{"formula": "VBe₁₂", "sg": "I4/mmm", "xc": "DFT-PBE", "density of states within about 0.4 eV of the Fermi level [states/eV per atom]": 0.220, "spin polarisation near the Fermi level [%]": -1.22, "largest spin moment on one atom [μB]": 0.427}
{"formula": "Zn₂SSe", "sg": "P-4m2", "case": "+2.4% biaxial strain in (110), no Poisson relaxation", "xc": "Stillinger-Weber (force field)", "remark": "without LO-TO splitting", "highest zone-center phonon [cm-1]": 422}
{"formula": "Cu₂AgNi", "sg": "I-4m2", "case": "uniaxial [110] strain of +1.2%", "xc": "PET-MAD-S 1.6 (machine-learned potential)", "volume [Å³/atom]": 12.7}
{"formula": "ZrHf₃O₈", "sg": "P-42m", "case": "under biaxial strain of +2% in the (001) plane", "xc": "DFT-PBE", "volume [Å³/atom]": 11.6}
{"formula": "SnSeS", "sg": "P1", "case": "+1% biaxial strain in the (001) plane, other dimensions held", "expt.": "SnSeS (alloy, P-3m1): band gap 1.59 eV (nanostructure, diffuse reflectance)", "xc": "HSEsol", "theoretical band gap [eV]": 1.33}
{"formula": "PbZrCa₂O₆", "sg": "P4/mmm", "xc": "DFT (LDA)", "remark": "without LO-TO splitting", "highest zone-center phonon [cm-1]": 842}
{"formula": "VMnP", "sg": "P4/nmm", "case": "+1% biaxial strain in the (110) plane", "xc": "DFT-PBE", "density of states within about 0.2 eV of the Fermi level [states/eV per atom]": 0.784, "spin polarisation near the Fermi level [%]": -28.07, "largest spin moment on one atom [μB]": 1.542, "energy relative to the unstrained cell [meV/atom]": 3.430, "mean in-plane stress, positive in tension [GPa]": 4.435}
{"formula": "LiMgN", "sg": "Pnma", "case": "-1.5% biaxial strain in the (100) plane", "xc": "PET-MAD-S 1.6 (machine-learned potential)", "energy relative to the unstrained cell [meV/atom]": 3.420, "mean in-plane stress, positive in tension [GPa]": -3.701}
{"formula": "KCsH₆GeO₆", "sg": "R3", "xc": "SevenNet-0 (machine-learned potential)", "bulk modulus [GPa]": 24}
{"formula": "Ca₂AsCl", "sg": "P3m1", "xc": "WC", "electron effective mass [m_e]": 0.32}
{"formula": "Co₆Nb₇ mu phase", "case": "uniaxial [0001] strain of -0.5%", "xc": "DFT-PBE", "theoretical band gap [eV]": 0.00}
{"formula": "α-NiS", "sg": "P63/mmc", "case": "-1.2% biaxial strain in the (0001) plane", "xc": "DFT (LDA)", "density of states within about 0.2 eV of the Fermi level [states/eV per atom]": 0.585, "mean Fermi velocity [10⁵ m/s]": 3.644, "energy relative to the unstrained cell [meV/atom]": 2.907, "mean in-plane stress, positive in tension [GPa]": -3.154}